First-principles data

Crystal  Symmetry  System  experiment  Functional  Remark  Result
Ta2W2Mo(11-20)  #166  slab thickness = 9.0 Å  -  GGA-PBEsol  -  surface energy 3.1 J m-2
Zr3Nb2MoN6  #187  -  -  optB86b-vdW  doubtful: it includes the strain energy of another functional's geometry  formation energy -1.4 eV/atom
CdHfF6(001)  #225  slab thickness = 4.2 Å  -  rev-vdW-DF2  -  VBM depth below vacuum 9.3 eV
Zr2Si (dizirconium silicide)  #189  -  Zr2Si (I4/mcm): volume 19.39 Å³/atom (diffraction)  GGA-PBEsol  -  atomic volume 19 Å3/atom
ZrSn3S5BrTe2  #1  intermediate defect pair  -  GGA-PBEsol  doubtful: the reference from which the result counts may be unsound  energy of the pair relative to the two isolated defects -0.157 eV
NbPd14Ag  #123  Pt-on-Pd substitution (Pt_Pd) (site 1 of 5), 1/28 substitution  -  r²SCAN  -  lattice parameter a 5.607 Å; c 7.721 Å; average distance from the impurity site to the 12 nearest atoms 2.769 Å; relative change in volume per atom 0.057 %
NiTa2O6  P42/mnm  In substituting for Ta, 1 in 8  -  r²SCAN  -  substitutional energy 7.5 eV
Co2AlSiGe2  P-4m2  -  -  LAK  -  average DOS within approximately ±0.4 eV of the Fermi level 0.531 states/eV per atom
BaPdO3  #186  -  -  SevenNet-l3i5 (machine-learned potential)  -  atomic volume 16 Å3/atom
V3Mo4  #148  Hf-on-Mo substitution (Hf_Mo) (next to 2 Mo and 6 V), 1/16 substitution  -  HSE  -  substitutional energy 1.0 eV
ordered Zr0.5Ti0.5Se2  #10  Rh-on-Ti substitution (Rh_Ti), 25% Rh-doped  -  rVV10  -  average DOS within approximately ±0.4 eV of the Fermi level 0.282 states/eV per atom
WRh(110)  #123  slab thickness = 11.6 Å  -  GGA-PBEsol  -  workfunction 4.6 eV
FeCo5Ni12(010)  #65  slab thickness = 10.5 Å  -  r²SCAN+rVV10  doubtful: it includes the strain energy of another functional's geometry  surface energy 2.8 J m-2
YNb2Pd9  #139  Co-on-Pd substitution (Co_Pd) (site 1 of 4), 1/18 substitution  -  GGA-PBEsol  -  average DOS within approximately ±0.4 eV of the Fermi level 0.582 states/eV per atom; degree of spin polarisation around EF -22.28 %; net spin magnetic moment per cell 1.345 Bohr magnetons; largest local magnetic moment (spin contribution) 1.390 Bohr magnetons
TiPt2Cu(110)  #123  slab thickness = 6.8 Å  -  TM  -  average DOS within approximately ±0.2 eV of the Fermi level 0.431 states/eV per atom
Hf2Zr3TiN6  #12  -  -  HSE  -  average DOS within approximately ±0.4 eV of the Fermi level 0.309 states/eV per atom